The point defect Vac_Ti^0 in TiV3 (Fm-3m, no. 225) (32-atom cell, V-rich growth conditions) was studied in PBEsol, where its formation energy equals 1.99 eV.

Within PBEsol, the point defect V_Zn^0 (5-fold site) in Ba2MgZn3Ga4 (P-4m2, no. 115) (30 atoms/cell) is found to have a density of states within about 0.4 eV of the Fermi level of 0.554 states/eV per atom.

Within PBEsol+DMFT, Ba3CaRh2O9 (P-3m1, no. 164) is found to have a largest lasting moment of a d shell in the paramagnet of 1.028 μB and a largest instantaneous moment of a d shell of 1.732 μB.

Within WC, Nb14MoRh (P4/mmm) is found to have a density of states within about 0.4 eV of the Fermi level of 1.062 states/eV per atom.

Within HISS, the (110) surface of FeCoNi3 (I4mm) (5.2 Å film) (remark: doubtful: it includes the strain energy of another functional's geometry) is found to have a surface energy of 0.89 J/m2.

Within MACE-MPA-0 (machine-learned potential), NaCl-type zinc selenide is found to have a longitudinal speed of sound in a polycrystal of 4.377 km/s, a transverse speed of sound in a polycrystal of 2.413 km/s and an elastic Debye temperature of 298.8 K. Experiment gives ZnSe (F-43m) a longitudinal speed of sound of 4.58 km/s and a transverse speed of sound of 2.46 km/s. Experiment gives ZnSe (cubic, F-43m) a Debye temperature of 273 K (300 K).

The point defect Fe_Ga in TlSe-type InGaTe2 (1/8 substitution) was studied in HSE06, where its largest spin moment on one atom equals 3.528 μB.

Within r2SCAN, SrCaZnAs2 (010) (Cmc21, no. 36) (d_slab = 8.2 Å) is found to have a surface energy of 0.85 J/m2.

The point defect Hf_Zr (next to 12 Zn and 4 Zr) in ScZr3Zn8 (P3m1, no. 156) (1/9 substitution) was studied in LDA, where its density of states within about 0.4 eV of the Fermi level equals 0.940 states/eV per atom.

Within r2SCAN, SrTeSe (Cc, no. 9) is found to have a density of 4.889 g/cm³, a mean distance to the nearest neighbour of 2.851 Å, a mean distance from Se to its nearest neighbour of 2.639 Å and a mean distance from Te to its nearest neighbour of 2.639 Å.

The point defect Cu_Ge (4-fold site) in Sr2Ir4InGe3 (C222, no. 21) (1/9 substitution) was studied in PET-OMAD-S (machine-learned potential), where its substitution energy equals 0.99 eV.

Within WC, a (11-20)-oriented film of LiCrSe2 (t_film ≈ 7 Å, surface ∥ parent {110}_cubic, outermost Li → Cu) is found to have a computed band gap of 0.00 eV.

Within HSE06, CuAuBi2Te6 (Cm, no. 8) is found to have a formation energy of -0.13 eV/atom.

Mg substituting for Cu (next to 3 Ga and 6 La) in LaCuGa (P31m) (1 in 18) was studied in HSE06, where its substitution energy equals 0.89 eV.

Within BEEF-vdW, the (001) surface of RbReO4 (I41/a) (13.0 Å film) is found to have a computed smallest direct gap of 4.430 eV.

The (11-20) surface of LaAuO (R-3m) (8.1 Å film) was studied in HSE06, where its mean distance to the nearest neighbour equals 2.469 Å, its distance between the film's outermost nuclei equals 6.527 Å and its shortest distance between two atoms equals 2.274 Å.

A 2D sheet of CaMnCl6 (C2, no. 5) (2L) was studied in LDA, where its electron affinity equals 6.56 eV.

Within r2SCAN, the point defect V_Nb^0 in Nb2CuSn (P4/mmm, no. 123) (32 atoms/cell) is found to have a density of states within about 0.4 eV of the Fermi level of 0.506 states/eV per atom.

A neutral Fe-on-Ni antisite in Mn3Fe3PtNi (P4mm) (32-atom cell) was studied in PBEsol (remark: doubtful), where its density of states within about 0.4 eV of the Fermi level equals 1.256 states/eV per atom, its spin polarisation near the Fermi level equals 0.12 %, its net spin moment of the cell equals 22.05 μB and its largest spin moment on one atom equals 2.050 μB.

The point defect Mg_Se^0 in a sheet of CaMgP2Se6 (30-atom cell, chemical potentials of the pure elements) was studied in HSE06 (remark: doubtful: it includes the strain energy of another functional's geometry), where its formation energy equals 2.01 eV.

Ba2SnBi2 (P4/mbm, no. 127) was studied in r²SCAN+SOC, where its density of states within about 0.4 eV of the Fermi level equals 0.451 states/eV per atom.

cobalt antimonate (P-31m, no. 162) was studied in r2SCAN (remark: not the ground state), where its largest spin moment on one atom equals 2.739 μB. In experiments on CoSb2O6 (P42/mnm), the ordered moment is 3.3 μB (for Co, give or take 0.2, extrapolated to 0 K, by neutron diffraction).

Au4Ga3Sn3 (P3m1, no. 156) was studied in r2SCAN, where its density of states within about 0.4 eV of the Fermi level equals 0.327 states/eV per atom.

Within WC, the point defect S_O (next to 3 Cr and 2 Mg) in CaTi2O4-type magnesium chromite (1/24 substitution) (remark: not the ground state) is found to have a net spin moment of the cell of 36 μB and a largest spin moment on one atom of 2.788 μB.